DFT results

With r²SCAN, we obtain for the Ta-V-Sn compound TaVSn2 in I4mm (at 2 GPa) a density of states within about 0.2 eV of the Fermi energy of 0.811 states/eV per atom and an average vF of 3.169 10⁵ m/s.

With HSE, we obtain for chalcopyrite zinc tin arsenide (+0.5% biaxial strain in the (001) plane) a volume of 25.6 Å³ per atom. In the lab, unstrained ZnSnAs2 (I-42d) shows a volume of 25.04 Å³/atom (diffraction).

With MS-B86bl, we obtain for the hafnium nickel germanide HfNiGe in P63mc an enthalpy of formation of -0.79 eV atom⁻¹.

With HSE12, we obtain for CdHgSeTe in R3m (+3% biaxial strain in the (0001) plane) a calculated smallest direct gap of 0.500 eV, a strain energy Es of 14.30 meV per atom and a half-trace of the in-plane stress tensor (compression negative) of 2.336 GPa.